Calculated properties

* TaSnS2 (#194), +2% (0001) biaxial strain: PBEsol density of states within about 0.2 eV of the Fermi level 0.289 states/eV per atom, energy relative to the unstrained cell 9.348 meV/atom, mean in-plane stress, positive in tension 3.669 GPa
* Pb4SnSe5 (#139): PBE (remark: without LO-TO splitting) highest zone-center phonon 139 cm⁻¹; vs expt.: Pb0.8Sn0.2Se (alloy, Fm-3m): highest zone-centre phonon 49 cm⁻¹ (film, 300 K, infrared reflectance)